First-principles data

## Fe4Co11Cu (space group P-43m)
r2SCAN results
atomic volume: 11 Å³ per atom

## tetragonal Ag2BaS2 (space group I4/mmm)
r2SCAN+rVV10 results
atomic volume: 22 Å³ per atom
observed: Ag2BaS2 (P-3m1): volume 23.97 Å³/atom (diffraction)